First-principles data

La₂PdSi₃ (space group Pmm2, #25), +2% biaxial strain parallel to (001)
functional: hybrid DFT (HSE06)
density of states within about 0.2 eV of the Fermi level: 0.273 states/eV per atom
energy relative to the unstrained cell: 8.624 meV/atom
mean in-plane stress, positive in tension: 3.174 GPa

BaPtZn (space group P6₃/mmc, #194), uniaxial [112̄0] strain of +2%
functional: vdW-DF-cx
density of states within about 0.2 eV of the Fermi level: 0.438 states/eV per atom

ZrNbAs (space group I4/mmm), -0.8% biaxial strain in the (001) plane
functional: AM05
density of states within about 0.2 eV of the Fermi level: 0.543 states/eV per atom

MnZnSn₂O₆ (space group R3, #146)
functional: DFT-PBEsol
density of states within about 0.2 eV of the Fermi level: 0.234 states/eV per atom
spin polarisation near the Fermi level: 96.56 %
shear modulus (Hill average): 41.70 GPa
Young's modulus (Hill average): 114.9 GPa
elastic constant C11: 279.8 GPa
elastic constant C12: 151.2 GPa

Sc₆Ga₂N (space group Fm3̄m, #225), +1% biaxial strain parallel to (001), zero out-of-plane strain
functional: hybrid DFT (HSE06)
density of states within about 0.2 eV of the Fermi level: 0.787 states/eV per atom

Sc3ZrCu2 (space group P4/mmm), +1.2% biaxial strain in the (001) plane
functional: DFT-PBEsol
density of states within about 0.2 eV of the Fermi level: 0.887 states/eV per atom
energy relative to the unstrained cell: 2.396 meV/atom
mean in-plane stress, positive in tension: 1.698 GPa

delta-Pd₂Al₃, under 3 GPa
functional: r²SCAN+SOC
density of states within about 0.2 eV of the Fermi level: 0.212 states/eV per atom

Pd₂AuZn₃ (space group P4/mmm, #123), +1% biaxial strain parallel to (001)
functional: hybrid DFT (HSE06)
density of states within about 0.2 eV of the Fermi level: 0.221 states/eV per atom
energy relative to the unstrained cell: 1.414 meV/atom
mean in-plane stress, positive in tension: 1.086 GPa

Zr₂Co (space group I4/mcm, #140)
functional: optB86b-vdW
density of states within about 0.2 eV of the Fermi level: 1.156 states/eV per atom

molybdenum (Mo) (space group Im3̄m, #229), uniaxial [001] strain of +1.5%
functional: LAK
density of states within about 0.2 eV of the Fermi level: 0.545 states/eV per atom
mean Fermi velocity: 8.072 10⁵ m/s
Drude plasma energy (mean over directions): 7.985 eV
Drude plasma energy (in the basal plane): 8.001 eV
Drude plasma energy (along c): 7.952 eV
resistivity times mean free path, ρλ (mean over directions): 7.009 10⁻¹⁶ Ω m²
experimental value: Mo (Im-3m): product of resistivity and mean free path 6.2 10⁻¹⁶ Ω m² (film, 295 K, by Fuchs' model, Fuchs-Sondheimer fit of resistivity against thickness); unstrained Mo (Im-3m): plasma energy 7.46 eV (by Drude fit to optical constants), plasma energy 7.2 eV (295 K, Drude fit)

PbGe₄Si (space group P3m1, #156)
functional: MGGAC
density of states within about 0.2 eV of the Fermi level: 0.035 states/eV per atom

AuIn (space group P6₃/mmc, #194)
functional: WC
density of states within about 0.2 eV of the Fermi level: 0.410 states/eV per atom
mean Fermi velocity: 10.31 10⁵ m/s

SrCo₂Pb₂ (space group I4/mmm, #139)
functional: DFT (LDA)
density of states within about 0.2 eV of the Fermi level: 0.712 states/eV per atom

HfTiSb (space group P4/nmm, #129)
functional: hybrid DFT (HSE06)
density of states within about 0.2 eV of the Fermi level: 0.423 states/eV per atom

SrMgZnGa₂ (space group I4̄m2, #119), under 1 GPa
functional: r²SCAN+D3(BJ)
density of states within about 0.2 eV of the Fermi level: 0.383 states/eV per atom

HfMo₃N₄ (space group I4/mmm, #139), at the lattice parameters of HfTi₃N₄
functional: DFT-PBEsol
density of states within about 0.2 eV of the Fermi level: 0.605 states/eV per atom

ScAlGe (space group Cmcm, #63)
functional: r²SCAN-L
density of states within about 0.2 eV of the Fermi level: 0.307 states/eV per atom

Nb₃Mo₅ (space group P4̄m2, #115)
functional: DFT (r2SCAN)
density of states within about 0.2 eV of the Fermi level: 0.526 states/eV per atom

Sn₂TaSe₄Te₂ (space group C2/m, #12), -0.5% biaxial strain parallel to (001)
functional: r²SCAN+D3(BJ)
density of states within about 0.2 eV of the Fermi level: 0.316 states/eV per atom

MnIrRhSn (space group Pmmm)
functional: WC
remark: not the ground state
density of states within about 0.2 eV of the Fermi level: 0.652 states/eV per atom
mean Fermi velocity: 3.131 10⁵ m/s
spin polarisation near the Fermi level: 31.20 %
largest spin moment on one atom: 3.620 μB

MnFe₂ZnN (space group P4/mmm, #123), +1% biaxial strain parallel to (110)
functional: vdW-DF-C09
density of states within about 0.2 eV of the Fermi level: 1.084 states/eV per atom
spin polarisation near the Fermi level: -33.56 %
largest spin moment on one atom: 2.825 μB

GeSiC (space group P3m1, #156), uniaxial [0001] strain of -1%
functional: hybrid DFT (HSE06)
density of states within about 0.2 eV of the Fermi level: 0.140 states/eV per atom
energy relative to the unstrained cell: 1.438 meV/atom
uniaxial stress, positive in tension: -3.255 GPa

Y₃Au₂Zn (space group P4/mmm, #123)
functional: DFT (r2SCAN)
density of states within about 0.2 eV of the Fermi level: 0.578 states/eV per atom
Drude plasma energy (mean over directions): 4.447 eV
Drude plasma energy (in the basal plane): 4.529 eV
Drude plasma energy (along c): 4.277 eV
resistivity times mean free path, ρλ (mean over directions): 14.16 10⁻¹⁶ Ω m²
resistivity times mean free path, ρλ (in the basal plane): 13.52 10⁻¹⁶ Ω m²

MoNiAl2 (space group Fm-3m), +3% biaxial strain in the (001) plane
functional: DFT (LDA)
density of states within about 0.2 eV of the Fermi level: 0.908 states/eV per atom
mean Fermi velocity: 3.453 10⁵ m/s
mean in-plane stress, positive in tension: 6.454 GPa